Calculated properties

Q: What does PBEsol give for GaAl2As3 (Imm2) (P = 6 GPa)?
A: The atomic volume is 21.3 A^3/atom.

Q: What does PBEsol give for Th2N2S (I4/mmm)?
A: The formation energy from the elements is -1.95 eV/atom.

Task: estimate the HSEsol result for Y2Al3BN6 (Cm) (P = 3 GPa).
Answer: computed direct band gap 3.365 eV

Q: What does SevenNet-0 (machine-learned potential) give for PdAu4Cu3Sn4 (C2/m)?
A: The atomic volume is 19.1 A^3/atom.

Q: What does LDA give for Pb2HfNbO6 (P4/mmm) (+1.5% equibiaxial strain in (001))?
A: The N(E) within ~0.2 eV of EF is 0.376 states/eV per atom.

Q: What does PBEsol give for La2YAlO6 (Amm2)?
A: The atomic volume is 14.0 A^3/atom.

Task: estimate the PBE result for Rb2K2PCl (R-3m).
Answer: computed band gap Eg 0.00 eV

Task: estimate the PET-OMat-S (machine-learned potential) result for AuCuIn2Sn6 (C2).
Answer: formation energy from the elements -0.06 eV/atom

Q: What does PBE give for rock-salt HfN (Fm-3m)?
A: The K0 is 273 GPa.
As measured, it has a bulk modulus of 260 GPa.

Q: What does PBE+D3(BJ) give for TeF4 (P212121)?
A: The harmonic mean of the directional hole effective masses is 0.692 mₑ.

Task: estimate the PBE result for M'-YTaO4 (P2/c) (+2% biaxial strain in the (100) plane) (remark: doubtful: the differences between the cells may be largely numerical noise or rounding).
Answer: me* 1.78 mₑ

Task: estimate the PBEsol result for GaZnInO4 (R3m).
Answer: computed band gap Eg 1.17 eV
Measurements on GaZnInO4 (R-3m) find a band gap of 3.5 eV (single crystal).